tetragonal W2CaBaO8 (I-4), 15 GPa / PBE / average electron effective mass: 2.27 m_0
simple cubic tin / PBE / mean atomic volume: 29.2 Å³/atom [expt.: Sn (I41/amd): volume 27.05 Å³/atom (diffraction)]
orthorhombic Sn4Ni4La3 (Immm) / PBE / unit-cell parameter a: 4.346 Å / b-axis length: 4.543 Å / lattice constant c: 25.48 Å
trigonal MoWS3Se (P3m1), ε_biax = -0.8% in the (0001) plane / PBEsol0 / calculated Eg: 1.92 eV